* monoclinic MoTe2 (molybdenum ditelluride) (P21/m): PBE+D3(BJ) mean atomic volume 24.2 Å3/atom; vs experimental value: MoTe2 (P63/mmc): volume = 24.96 Å³/atom (diffraction)
* orthorhombic HfZrO4 (HZO) (Pban), In on the Hf site (InHf), 1 of 4 replaced: LDA (remark: doubtful) total spin moment per cell 0.364 Bohr magnetons, largest on-site spin moment 0.028 Bohr magnetons
* (010) monoclinic Sr3Ca2O5 surface (C2/m), 5.2 Å slab: LDA surface energy 1.62 J/m2
* Ga4Se3S (P3m1), I substituting for Se (site 1 of 3), 8.33% I: r2SCAN+D3(BJ) (remark: doubtful: the moment doesn't fit the electron count, so bands are partly filled on this k-mesh) total spin moment per cell 0.778 Bohr magnetons, largest on-site spin moment 0.050 Bohr magnetons
* (11-20) hexagonal HfMoN2 surface (P-6m2), 7.3 Å slab: PBEsol average DOS within approximately ±0.2 eV of the Fermi level 0.336 states/eV per atom
* rhombohedral Ni2AuAlSb2 (R3m): r²SCAN average DOS within approximately ±0.4 eV of the Fermi level 0.381 states/eV per atom
* Cd2TeSe (P-4m2): r²SCAN cell length a 4.496 angstrom, c 6.324 angstrom
* wurtzite zinc sulfide (P63mc): LDA computed largest energy gap near the Fermi level 1.985 eV, computed HOMO-LUMO gap 1.985 eV; vs experimental value: band gap = 3.91 eV (2H, 2 K, gap at Gamma)
* (11-20) rhombohedral Sn2GeSi surface (R3m), 4.2 Å slab, dangling bonds saturated with H: MACE-MPA-0 (machine-learned potential) surface formation energy with respect to the bulk and H2 molecules 0.143 J/m2
* trigonal In4Te2SeS (P3m1), As on the Se site (AsSe), 1 of 4 replaced: LDA computed HOMO-LUMO gap 0.000 eV
* (11-20) rhombohedral Hg4CdSeTe4 surface (R3m), 6.8 Å slab: PBEsol computed band gap 0.82 eV
* WC-type NbN (P-6m2), (11-20) surface, 7.4 Å film: rVV10 average DOS within approximately ±0.2 eV of the Fermi level 0.558 states/eV per atom
* (0001) 4H-silver surface, 7.0 Å slab: r²SCAN computed band gap 0.00 eV; vs experimental value: bulk Ag (phase not stated): band gap = 0 eV (a metal, no gap)
* (110) orthorhombic NaSi2N3 surface (Cmc21), 14.3 Å slab: HSE06@PBE valence band maximum below the vacuum level 5.34 eV
* (001) B1 hafnium carbide surface, 9.3 Å slab: r2SCAN+SOC average DOS within approximately ±0.2 eV of the Fermi level 0.128 states/eV per atom
* (11-20) trigonal InAlAs2 surface (P3m1), 4.1 Å slab: HSEsol computed band gap 2.55 eV